Computed values

compound & space group & case & theory & remark & result & experiment \\
\hline
vanadium sulfide (V3S5) & P1, No. 1 & neutral missing sulfur atom (site 6 of 10), 32-atom host supercell & r2SCAN meta-GGA & doubtful & mean radial shift ⟨Δr⟩ of the defect's first neighbours (negative if inward) 0.181 Å; largest displacement of a host atom 0.245 Å & - \\
AlCu2InS2Se2 & C2, No. 5 & - & HSE06 hybrid DFT & - & unit-cell parameter a 7.884 Å; lattice parameter b 11.10 Å; lattice constant c 5.594 Å; mass density 4.707 g/cc; mean nearest-neighbour distance 2.350 Å; mean bond length at the In site for 4-fold coordination 2.533 Å & - \\
magnesium cadmium zinc oxide (Mg3Cd3Zn2O8) & C2/m, No. 12 & neutral missing oxygen atom (site 3 of 4), 32-atom host supercell & evGW0@r2SCAN & - & calculated largest gap near E_F 2.008 eV; calculated E_gap (HOMO-LUMO) 2.008 eV & - \\
GdAg2 & I4/mmm & (001) surface, 13.9 Å film & MACE-MPA-0 (machine-learned potential) & - & specific surface energy 0.91 J/m2 & - \\
B6C & R-3m, No. 166 & zinc substituting for boron (next to 1 C), substitution level 1/48 & r2SCAN meta-GGA & - & D(E) averaged from about 0.4 eV below to about 0.4 eV above E_F 0.120 states/eV per atom & - \\
As3B5PSb & R3m, No. 160 & - & HSE06 hybrid DFT & - & calculated electronic band gap 1.10 eV & - \\
AlBNP(11-20) & P3m1, No. 156 & t_film = 4.7 Å & TPSS & doubtful: it includes the strain energy of another functional's geometry & specific surface energy 1.36 J/m2 & - \\
S6SeSn4Te & P3m1, No. 156 & - & optB88-vdW & - & D(E) averaged from about 0.4 eV below to about 0.4 eV above E_F 0.167 states/eV per atom & - \\
SrCa5Mg4 & P4/mmm & - & r2SCAN meta-GGA & - & E_f -0.06 eV atom⁻¹ & - \\
molybdenum carbide (Mo2C) & R-3m, No. 166 & (11-20) face, t_film = 5.9 Å & HISS & doubtful: it includes the strain energy of another functional's geometry & specific surface energy 3.55 J/m2 & - \\
Mn2NiAl3 & P4/mmm & (110) surface, 3.9 Å film & DFT (PBEsol) & - & calculated electronic band gap 0.00 eV & - \\
niobium vanadium tungsten carbide (Nb2VWC3) & R3m, No. 160 & neutral missing vanadium atom, 28-atom cell, chemical potentials of the pure elements & SevenNet-0 (machine-learned potential) & - & defect formation energy 3.23 eV & - \\
ordered W0.75Mo0.25 & I4/mmm, No. 139 & - & HSE06 hybrid DFT & - & D(E) averaged from about 0.2 eV below to about 0.2 eV above E_F 0.343 states/eV per atom & - \\
Cd2SSe & P-1 & neutral Se vacancy (site 2 of 2), 36-atom cell, from the pure elements & HSE06 hybrid DFT & doubtful: it includes the strain energy of another functional's geometry & defect formation energy 2.29 eV & - \\
Al3GaN3Sb & - & neutral missing antimony atom in a sheet, 32-atom host supercell & r2SCAN meta-GGA & doubtful & D(E) averaged from about 0.4 eV below to about 0.4 eV above E_F 0.143 states/eV per atom & - \\
HfAuIn & Cmcm & (001) surface, 5.1 Å film & r2SCAN+SOC & - & D(E) averaged from about 0.2 eV below to about 0.2 eV above E_F 0.763 states/eV per atom & - \\
cesium magnesium tin telluride (Cs2MgSnTe4) & I-42m, No. 121 & - & DD-r2SCANH & - & calculated largest gap near E_F 2.353 eV; calculated E_gap (HOMO-LUMO) 2.353 eV & - \\
InSb3Se2Te4 & Pm, No. 6 & - & HSE06+D3 & - & mean bond length at the Se site for 3-fold coordination 2.772 Å & - \\
α-cristobalite GeO2(001) & - & t_film = 5.4 Å & r2SCAN+D3(BJ) & - & calculated electronic band gap 2.76 eV & bulk GeO2 (rutile, P42/mnm): band gap 4.6 eV (single crystal, spectroscopic ellipsometry) \\
yttrium copper selenide (YCuSe2) & P2/m, No. 10 & - & DFT (PBEsol) & - & average electron effective mass 0.27 m₀ & - \\
BaMnS2O8 & R-3 & neutral Cu interstitial, 36-atom cell & r2SCAN+rVV10 & - & calculated largest gap near E_F 1.737 eV; calculated E_gap (HOMO-LUMO) 1.076 eV & - \\
MnSn intermetallic & P6/mmm, No. 191 & (10-11) face, t_film = 7.4 Å & r2SCAN meta-GGA & - & net magnetic moment μ 1.80 μB per atom & - \\
ClNdTe & - & (001) film, film thickness ~8 Å & DFT (PBEsol) & - & net magnetic moment μ 1.00 μB per atom & - \\
V5RhPt4 intermetallic & P4/mmm, No. 123 & (110) face, t_film = 3.8 Å & HSE06 hybrid DFT & - & D(E) averaged from about 0.2 eV below to about 0.2 eV above E_F 0.787 states/eV per atom & - \\